Comparing methods with experiment: lattice constant c

CrF3 (R-3c): calculated: PBE0 13.19 Å; GGA-PBEsol 13.2 Å; GGA-PBE 13.34 Å | expt.: 13.214 Å (time-of-flight neutron powder diffraction); 13.22 Å (trigonal); 13.219 Å (VF3 type)
beta1-NiZn (P4/mmm): calculated: GGA-PBEsol 3.228 Å; r²SCAN 3.186 Å | expt.: 3.19 Å (β1, CuAu (L1_0) type, at 50 at.% Ni, X-ray diffraction); 3.22 Å (L1_0, small primitive tetragonal cell); 3.19 Å (L1_0)
BaAg2Sn2 (I4/mmm): calculated: GGA-PBEsol 11.37 Å; r²SCAN 11.52 Å | expt.: 11.35 Å (ThCr2Si2 type, X-ray diffraction)
Ag2V3S6Te (P-62m): calculated: r²SCAN 8.043 Å | expt.: 8.025 Å (293 K, diffraction)
UFeGa5 (P4/mmm): calculated: GGA-PBEsol 6.593 Å | expt.: 6.734 Å (HoGa5Co type)
LuCuSn (P63mc): calculated: r²SCAN 7.114 Å; GGA-PBEsol 7.013 Å | expt.: 7.09 Å (powder and single-crystal XRD)
HoMn6Ge6 (P6/mmm): calculated: GGA-PBE 8.121 Å | expt.: 8.155 Å
CaCo2As2 (I4/mmm): calculated: r²SCAN 10.1 Å; GGA-PBEsol 10.1 Å; GGA-PBE 10.27 Å | expt.: 10.273 Å (ThCr2Si2-type collapsed tetragonal, x-ray diffraction)
Li3As (P63/mmc): calculated: r²SCAN 7.766 Å; GGA-PBE 7.79 Å; GGA-PBEsol 7.731 Å | expt.: 7.826 Å (hexagonal)
hexagonal MnCoGe: calculated: r²SCAN 5.324 Å; GGA-PBE 5.124 Å | expt.: 5.284 Å (neutron diffraction)
tetragonal LaOF (P4/nmm): calculated: r²SCAN 5.826 Å; GGA-PBE 6.015 Å; GGA-PBEsol 5.773 Å | expt.: 5.852 Å (γ, PbFCl type); 5.837 Å (tetragonal, powder, phase in 20% SrO/LaF3 catalyst, XRD); 5.836 Å (β); 5.798 Å (γ (tetragonal), 298 K, powder X-ray diffraction)
C11b Cr2Al (I4/mmm): calculated: GGA-PBEsol 8.575 Å; r²SCAN 8.637 Å; GGA-PBE 8.646 Å | expt.: 8.648 Å (tetragonal)